Calculated properties

compound	space group	experiment	method	remark	formation energy [eV/atom]
monoclinic Sb3Al3P2As4	Cm	-	MACE-MPA-0 (machine-learned potential)	-	-0.13
hexagonal La2O3	P-3m1	formation enthalpy -1793.7 kJ/mol (A-type hexagonal)	vdW-DF-cx	doubtful: it includes the strain energy of another functional's geometry	-3.66
tetragonal AlNi12GeSi2	I4/mmm	-	DFT-PBE	-	-0.41
orthorhombic ZrHfCN	Pmn21	-	r2SCAN+D3(BJ)	doubtful: it includes the strain energy of another functional's geometry	-1.42
rhombohedral Al3GaO6	R3	-	DFT-PBEsol	doubtful: it includes the strain energy of another functional's geometry	-2.77
ReSTe	F-43m	-	DFT (LDA)	doubtful: it includes the strain energy of another functional's geometry	-0.50
hexagonal molybdenum ditelluride	-	MoTe2 (P21/m): formation enthalpy -84 kJ/mol, or -0.2902 eV/atom (powder, 298.15 K, quoted from O'Hare and Hope)	r2SCAN+rVV10	-	-0.31
1T-TiSe2	P-3m1	-	optB88-vdW	doubtful: it includes the strain energy of another functional's geometry	-1.18
orthorhombic Ga2InSc2Y2N7	Imm2	-	PET-OMat-S (machine-learned potential)	-	-0.97
rhombohedral Pb5S4Se	R-3m	-	BLYP	doubtful: it includes the strain energy of another functional's geometry	-0.60
trigonal YLa	P3m1	-	DFT-PBE	-	0.01
monoclinic MoW3Te2Se6	Pm	-	DFT-PBE	doubtful: it includes the strain energy of another functional's geometry	-0.38
trigonal Ru3Al2Sc	P-3m1	-	DFT-PBE	-	-0.59
FeB-type titanium monosilicide	-	formation enthalpy -164.6 kJ/mol (298 K)	SevenNet-l3i5 (machine-learned potential)	-	-0.80
SnGe3Si4C8	R3m	-	DFT-PBEsol	-	0.17
orthorhombic CdMg7La2	C222	-	PET-MAD-S 1.6 (machine-learned potential)	doubtful: it relaxed to a cell whose proportions differ from the given one's by over 8%	-0.04